Simulation summary

O6Sb2Te in Aea2, no. 41 / DFT-r2SCAN / theoretical density 6.360 g/cm^3 / c 5.397 Å / ⟨d⟩ from the Sb site to its 6 NNs 2.351 Å
Ti4PAsSb2 in P2/m / DFT-PBEsol / density of states N(E) averaged over approximately EF ± 0.2 eV 0.627 states/eV per atom
Co4GeMn2Si in P4/mmm, no. 123, under biaxial strain of +2% in the (001) plane / DFT-r2SCAN / net magnetization 1.25 μB/atom
C12H16Cl4N2O6Pt in P-1, no. 2, 2 GPa / rVV10 / min. optical phonon freq. at Γ (imag. as negative) 51.12 cm⁻¹
CrN4Ti3 in R-3m, no. 166 / DFT-PBEsol / a 2.974 Å / c 28.42 Å / theoretical density 5.757 g/cm^3 / avg. NN distance rNN 2.079 Å
MoSi2-type AlCr2, [100] axis strained uniaxially by -2% / DFT-r2SCAN / calculated Eg 0.00 eV
LaTaO4 in I41/a / DFT-r2SCAN / atomic volume 14.1 Å^3/atom [experiment: LaTaO4 (Cmc21): volume = 13.63 Å³/atom (diffraction)]
face-centered cubic Rn / r2SCAN+D3(BJ) (remark: doubtful: two programs disagree under rVV10) / atomic volume 66.2 Å^3/atom
SeTe2Zn3 in C222, no. 21 / HLE17 / directionally averaged hole effective mass (harmonic mean) 0.417 m₀
Zr2Ru6C in Fm-3m, on the lattice of Ti2Ru6C / DFT-r2SCAN / avg. NN distance rNN 2.182 Å / ⟨d⟩ from the Zr site to its 12 NNs 2.765 Å
Au2Ta3 in I4/mmm, no. 139 / DFT-PBEsol / atomic volume 17.2 Å^3/atom
Fe7Al in I4/mmm, +3.6% biaxial strain in the (001) plane / MEAM (force field) / E_strain 20.35 meV/atom / average in-plane normal stress (+ tensile, − compressive) 7.431 GPa
Ga3SiSr4 in Pmm2, no. 25 / DFT (LDA) (remark: doubtful: it includes the strain energy of another functional's geometry) / formation energy -0.51 eV per atom
BaCa2Se8Sr in P422, no. 89 / DFT-PBEsol (remark: doubtful: two programs disagree under PBEsol) / electron effective mass m* 0.42 m₀
MgN2Sn in R-3m, no. 166 / SevenNet-0 (machine-learned potential) (remark: without LO-TO splitting) / ω_max(Γ) 480 cm⁻¹
BaO3Ti in P6_3/mmc, no. 194 / DFT-HSE06 / calculated Eg 3.27 eV [experiment: BaO3Ti (P4mm): band gap = 3.2 eV (undoped)]
AsP3Pd2Sr in Imm2, no. 44, under biaxial strain of -1.6% in the (010) plane / DFT-r2SCAN / density of states N(E) averaged over approximately EF ± 0.2 eV 0.149 states/eV per atom / E_strain 6.438 meV/atom / average in-plane normal stress (+ tensile, − compressive) -3.342 GPa
Hf6PtSn in P-3, +4.5% biaxial strain in the (0001) plane / TM / calculated Eg 0.00 eV
Al3As6Ga2In in R3, no. 146 / DFT-r2SCAN / second-order elastic constant C33 153.9 GPa / second-order elastic constant C44 34.10 GPa / Hill-averaged Poisson ratio 0.257 / Vickers hardness predicted by an empirical model 6.309 GPa / longitudinal wave velocity of the polycrystalline aggregate 5.274 km/s / aggregate shear-wave velocity VS 3.018 km/s
MgTaCu4 in F-43m, -0.75% biaxial strain in the (001) plane / DFT-r2SCAN / density of states N(E) averaged over approximately EF ± 0.2 eV 0.622 states/eV per atom / E_strain 1.176 meV/atom / average in-plane normal stress (+ tensile, − compressive) -1.694 GPa
α-MoB2 in P6/mmm / rSCAN / density of states N(E) averaged over approximately EF ± 0.2 eV 0.481 states/eV per atom / average band velocity magnitude at EF 6.602 10⁵ m/s
Al5Rh in P-3m1, no. 164 / DFT-r2SCAN / density of states N(E) averaged over approximately EF ± 0.2 eV 0.439 states/eV per atom
Lu5BiSe4 in Immm / PET-OMat-S (machine-learned potential) / incompressibility 74 GPa
Cl4CsH2Rb in I422, no. 97, 1 GPa / DFT-PBEsol / directionally averaged hole effective mass (harmonic mean) 1.191 m₀